Calculated properties

[DFT-PBE] Ti₂Mo₅ in C2/m, No. 12: density of states within about 0.2 eV of the Fermi level = 0.837 states/eV per atom
[DFT-PBEsol] PtAsCu₆ in Fm-3m, No. 225: density of states within about 0.4 eV of the Fermi level = 0.341 states/eV per atom
[DFT-PBE] HfMoN₂ in P-6m2, No. 187, (11-20) surface plane, 7.2 Å thick (remark: doubtful: it includes the strain energy of another functional's geometry): surface energy = 1.12 J/m2
[DFT-PBEsol] spinel AgIn₅S₈, substitutional Zn impurity at the In site (6-fold site), x_Zn = 20%: density of states within about 0.4 eV of the Fermi level = 0.310 states/eV per atom
[DFT-PBEsol] Ru₂Co₃Si₅ in P4/mmm, No. 123, (110) surface plane, 4.1 Å thick: work function = 5.10 eV
[DFT-PBEsol] MnFe6 in C2/m: density of states within about 0.2 eV of the Fermi level = 1.041 states/eV per atom, spin polarisation near the Fermi level = 50.89 %, largest spin moment on one atom = 2.249 μB
[DFT-PBEsol] AgRhO2 in P63/mmc, (10-10) surface, 5.3 Å film: surface energy = 1.12 J/m2
[DFT-r2SCAN] hcp ruthenium, (10-10) surface plane, 9.3 Å thick: theoretical band gap = 0.00 eV [measured: bulk Ru (P63/mmc): band gap 0 eV (a metal, no gap)]
[DFT-PBEsol] SnPbSe2 in P4/mmm: density = 7.331 g/cm³, mean distance to the nearest neighbour = 3.014 Å, mean distance from Pb to its 6 nearest neighbours = 3.015 Å, mean distance from Sn to its 6 nearest neighbours = 3.015 Å
[DFT-PBEsol] zinc blende cadmium selenide: volume = 28.2 Å³/atom [measured: CdSe (P63mc): volume 28.05 Å³/atom (diffraction)]
[PBE+D3(BJ)] Ga8TeSSe6 in Cm: hole mass (harmonic mean over directions) = 0.211 m_e, energy of mixing from Ga4TeSe3 and Ga4SSe3 in the Cm structure = 3.532 meV/atom
[SCAN] TiNb₇N₈ in Pmm2, No. 25: density of states within about 0.4 eV of the Fermi level = 0.264 states/eV per atom
[MACE-MPA-0 (machine-learned potential)] TcNi₃ in Pm-3m, No. 221: transverse speed of sound in a polycrystal = 2.719 km/s, elastic Debye temperature = 397.5 K
[PET-MAD-S 1.6+D3(BJ) (machine-learned potential)] YAlN₂ in P3m1, No. 156, (11-20) surface plane, 3.5 Å thick: surface energy = 1.15 J/m2
[DFT-PBE] MnFe₂Co in P2/m, No. 10, substitutional Ni impurity at the Fe site, x_Ni = 6.25%: density of states within about 0.4 eV of the Fermi level = 1.215 states/eV per atom, spin polarisation near the Fermi level = 15.96 %, net spin moment of the cell = 64.05 μB, largest spin moment on one atom = 2.441 μB
[DFT (LDA)] ordered Mg₀.₅Cd₀.₅S₀.₅Se₀.₅ in R3m, No. 160, substitutional Br impurity at the Se site, x_Br = 14.3%: theoretical widest gap near the Fermi level = 1.494 eV, theoretical gap between filled and empty levels = 0.000 eV
[PBE+D3] In₂AlAsSb₂ in Imm2, No. 44, substitutional Se impurity at the Sb site (next to 4 In), doped with 25% selenium and biaxially strained by -4.5% in the (001) plane (tetragonal {001}): theoretical gap between filled and empty levels = 0.000 eV
[vdW-DF-cx] InGa₂As₃ in P3m1, No. 156, (11-20) surface plane, 6.3 Å thick: theoretical band gap = 0.48 eV
[PBE+D3(BJ)] TiSnSe₄ in P2/m, No. 10, substitutional Bi impurity at the Se site (next to 1 Sn and 2 Ti), 1 of 16 replaced: substitution energy = 0.37 eV
[PBE+D3(BJ)] HfSTe in P3m1, No. 156, two-dimensional structure, N = 2 layers: cleavage energy = 0.45 J/m2
[DFT-PBEsol] CoFe in P2₁/m, No. 11, (010) surface plane, 5.9 Å thick: mean distance to the nearest neighbour = 2.385 Å, distance between the film's outermost nuclei = 3.981 Å, shortest distance between two atoms = 2.363 Å
[rev-vdW-DF2] FeCl₃ (ferric chloride) in P312, No. 149, two-dimensional structure, 1-layer: magnetic moment = 1.25 μB/atom
[PBE+D3(BJ)] Hf2SSeTe2 in P3m1, Cl substituting for S, 1 in 4: substitution energy = -0.08 eV
[DFT-PBE] CrMn₂O₆, two-dimensional structure: lattice constant a = 5.020 Å, height between the outermost atoms = 1.909 Å